GeO<sub>6</sub>Zr<sub>2</sub> (space group Cm) was studied in r2SCAN+D3(BJ)-ATM (remark: doubtful: it includes the strain energy of another functional's geometry), where its E<sub>form</sub> equals -2.94 eV per atom. Fe<sub>3</sub>Rh<sub>2</sub> (space group I4/mmm) was studied in PET-OMat-S (machine-learned potential), where its lowest zone-center optical phonon frequency (negative if imaginary) equals 119.7 cm-1. In<sub>4</sub>Ni (space group Pm-3m) was studied in HSE06 (remark: doubtful: it includes the strain energy of another functional's geometry), where its E<sub>form</sub> equals -0.06 eV per atom. AlPdSi<sub>2</sub>Y (space group I-4m2) was studied in r²SCAN, where its product of resistivity and electron mean free path along the c direction equals 18.93 10⁻¹⁶ Ω m². Within r²SCAN, Li2CdCl2Br2 (space group Cmmm) (on the lattice of Li2MgCl2Br2) (remark: without LO-TO splitting) is found to have an ω<sub>max</sub>(Γ) of 313 cm-1. Within PBEsol, Cl<sub>6</sub>CsFr<sub>2</sub>K<sub>3</sub> (space group C2/m) (keeping the Fr<sub>2</sub>CsK<sub>3</sub>Br<sub>6</sub> lattice) (remark: without LO-TO splitting) is found to have an ω<sub>max</sub>(Γ) of 120 cm-1. CaLa<sub>2</sub>Se<sub>4</sub> (space group Fd-3m) (keeping the SrLa<sub>2</sub>Se<sub>4</sub> lattice) was studied in r²SCAN, where its total (electronic + ionic) dielectric constant equals 13.1. Within HSE06, Zn2Ga2O5 (space group R3m) is found to have a calculated lowest direct bandgap of 3.001 eV. Within HSE06, SrSn2Se3 (space group P-3m1) (on the lattice of CaSn2Se3) is found to have a calculated bandgap energy of 0.59 eV. Within PBEsol, Ge<sub>3</sub>Pb<sub>4</sub>Sn (space group Cm) is found to have a N(E) within ~0.2 eV of E<sub>F</sub> of 0.485 states/eV per atom. Mg2CdZnTe4 (space group P-4m2) (at 1.5 GPa) was studied in PBEsol (remark: without LO-TO splitting), where its ω<sub>max</sub>(Γ) equals 299 cm-1. BaHfN₂ (space group I4̄2d) (in the BaTiN₂ lattice) was studied in LDA, where its calculated bandgap energy equals 2.16 eV. Experiment gives unstrained BaHfN2 (P4/nmm) a band gap of 2.17 eV (polycrystal, optical absorption edge). Ge<sub>2</sub>PdYZn (space group I-4m2) was studied in PBEsol, where its lowest zone-center optical phonon frequency (negative if imaginary) equals 52.63 cm-1. Ca2NBr (space group R-3m) was studied in RPA@r2SCAN, where its E<sub>form</sub> equals -1.61 eV per atom. Within r²SCAN, Ga6As5Sb (space group P3m1) (remark: without LO-TO splitting) is found to have an ω<sub>max</sub>(Γ) of 271 cm-1. GaNb<sub>6</sub>Pt (space group Pm-3) was studied in PET-OMat-S (machine-learned potential), where its atomic volume equals 17.6 Å^3/atom.